Computed values

[SCAN+rVV10] trigonal Al2 Hf3 Nb1 (P-3m1, #164), (10-10) surface, d_slab = 8.3 Å: density of states within about 0.2 eV of the Fermi level = 0.870 states/eV per atom
[DFT (PBEsol)] Pd2Si (P4/nmm), (100) surface, 9.3 Å film: density of states within about 0.2 eV of the Fermi level = 0.283 states/eV per atom
[r²SCAN+SOC] tetragonal La2 Pd2 Sn1 (P4/mbm, #127), (100) surface, d_slab = 11.7 Å: density of states within about 0.2 eV of the Fermi level = 0.526 states/eV per atom
[SOGGA] orthorhombic Au1 Ba2 Se1 (Pmmn, #59), (001) surface, d_slab = 9.4 Å: density of states within about 0.2 eV of the Fermi level = 1.079 states/eV per atom
[hybrid DFT (HSE06)] tetragonal Cr8 N1 (P4_2/mnm, #136), (100) surface, d_slab = 8.2 Å: density of states within about 0.2 eV of the Fermi level = 0.533 states/eV per atom
[DFT (r2SCAN)] CrCo3, (0001) film, about 8 Å thick, with Ni for the outermost Co (remark: doubtful: the cells may be in different spin or electronic states, so their differences needn't come from the stated change): density of states within about 0.2 eV of the Fermi level = 1.113 states/eV per atom, spin polarisation near the Fermi level = 15.93 %, largest spin moment on one atom = 2.691 μB
[DFT (PBEsol)] CoAlGe (P4/nmm), (100) surface, 7.8 Å film: density of states within about 0.2 eV of the Fermi level = 0.658 states/eV per atom, largest spin moment on one atom = 0.000 μB
[r²SCAN+SOC] V4W5 (C2/m): density of states within about 0.2 eV of the Fermi level = 0.690 states/eV per atom
[optB88-vdW] Ag5Cu4 (Fmmm): density of states within about 0.2 eV of the Fermi level = 0.273 states/eV per atom
[DFT (r2SCAN)] cubic In1 Pd1 Pt1 Sc1 (F-43m, #216), (110) surface, d_slab = 6.9 Å: density of states within about 0.2 eV of the Fermi level = 0.521 states/eV per atom
[DFT (r2SCAN)] C4 Hf5 N1, (100) slab, thickness ≈ 11 Å, indexed as {310} in the underlying cubic cell, O substituted for the outermost C: density of states within about 0.2 eV of the Fermi level = 0.246 states/eV per atom
[DFT (PBEsol)] cubic Al1 Fe1 Mn1 V1 (F-43m, #216), (110) surface, d_slab = 8.0 Å (remark: doubtful): density of states within about 0.2 eV of the Fermi level = 0.883 states/eV per atom, spin polarisation near the Fermi level = -32.87 %, largest spin moment on one atom = 2.543 μB
[DFT (r2SCAN)] orthorhombic Ca1 Pt1 Si1 (Pnma, #62), (010) surface, d_slab = 4.3 Å: density of states within about 0.2 eV of the Fermi level = 0.554 states/eV per atom
[DFT (PBEsol)] hexagonal Au1 Mg3 Pd2 Sc3 (P-62m, #189), (10-10) surface, d_slab = 6.2 Å: density of states within about 0.2 eV of the Fermi level = 0.947 states/eV per atom
[HISS] RhCo2Pt, (100) film, about 7 Å thick, with Al for the outermost Co: density of states within about 0.2 eV of the Fermi level = 0.357 states/eV per atom, spin polarisation near the Fermi level = -8.13 %, largest spin moment on one atom = 2.105 μB
[r²SCAN+SOC] tetragonal Ba5 Ga1 Mg4 (P4/mmm, #123) (remark: doubtful): density of states within about 0.2 eV of the Fermi level = 0.749 states/eV per atom
[HSEsol] orthorhombic ordered Hf0.7Zr0.3 (Immm, #71): density of states within about 0.2 eV of the Fermi level = 0.868 states/eV per atom
[DFT (r2SCAN)] tetragonal As1 Pd1 Rh1 (P4/nmm, #129): density of states within about 0.2 eV of the Fermi level = 0.144 states/eV per atom
[DFT (LDA)] ZrIn2Al (I4/mmm): density of states within about 0.2 eV of the Fermi level = 0.349 states/eV per atom, mean Fermi velocity = 6.265 10⁵ m/s
[DFT (r2SCAN)] tetragonal Dy1 Rh2 Si2 (I4/mmm, #139): density of states within about 0.2 eV of the Fermi level = 0.654 states/eV per atom, spin polarisation near the Fermi level = -36.33 %, largest spin moment on one atom = 4.664 μB [experimental value: ordered moment = 9.9 μB (for Dy, neutron powder diffraction)]
[DFT (PBEsol)] V4GaGe (P4/mmm), (101) surface, 11.7 Å film: density of states within about 0.2 eV of the Fermi level = 0.979 states/eV per atom, spin polarisation near the Fermi level = -1.04 %, largest spin moment on one atom = 1.081 μB
[DFT (r2SCAN)] orthorhombic Mo3 V3 W2 (Immm, #71), (010) surface, d_slab = 4.4 Å: density of states within about 0.2 eV of the Fermi level = 1.145 states/eV per atom
[DFT (r2SCAN)] Mg3Hf3Zr (P63/m), (0001) surface, 7.4 Å film: density of states within about 0.2 eV of the Fermi level = 0.929 states/eV per atom
[hybrid DFT (HSE06)] tetragonal Ag3 Al3 Cu1 (I4mm, #107): density of states within about 0.2 eV of the Fermi level = 0.224 states/eV per atom
[vdW-DF2] trigonal Ag1 Au1 Co1 Sn2 (P3m1, #156), (11-20) surface, d_slab = 8.7 Å: density of states within about 0.2 eV of the Fermi level = 0.689 states/eV per atom, spin polarisation near the Fermi level = -17.74 %, largest spin moment on one atom = 0.877 μB
[r²SCAN+SOC] L10 CoNi, (110) surface, d_slab = 5.1 Å: density of states within about 0.2 eV of the Fermi level = 0.911 states/eV per atom, largest spin moment on one atom = 2.090 μB, largest orbital moment on one atom, in size = 0.084 μB
[DFT (r2SCAN)] tetragonal As1 F1 La1 Rh1 (P4/nmm, #129): density of states within about 0.2 eV of the Fermi level = 0.432 states/eV per atom
[DFT (PBEsol)] tetragonal ordered Nb2W2.5Mo0.5 (P4/mmm, #123), (110) surface, d_slab = 9.0 Å (remark: doubtful): density of states within about 0.2 eV of the Fermi level = 0.751 states/eV per atom
[hybrid DFT (HSE06)] Pd1 Rh1, (11-20) slab, slab thickness of about 10 Å: density of states within about 0.2 eV of the Fermi level = 0.938 states/eV per atom
[DFT (r2SCAN)] Y3Rh2Au3 (P-62m), (10-10) surface, 18.5 Å film: density of states within about 0.2 eV of the Fermi level = 0.435 states/eV per atom
[MS-B86bl] monoclinic Au4 Bi3 Sn2 (C2/m, #12), (100) surface, d_slab = 11.8 Å (remark: doubtful): density of states within about 0.2 eV of the Fermi level = 0.344 states/eV per atom
[DFT (r2SCAN)] VCo2Ga3 (P4/mmm), (110) surface, 5.9 Å film (remark: doubtful): density of states within about 0.2 eV of the Fermi level = 0.473 states/eV per atom, spin polarisation near the Fermi level = 7.46 %, largest spin moment on one atom = 1.961 μB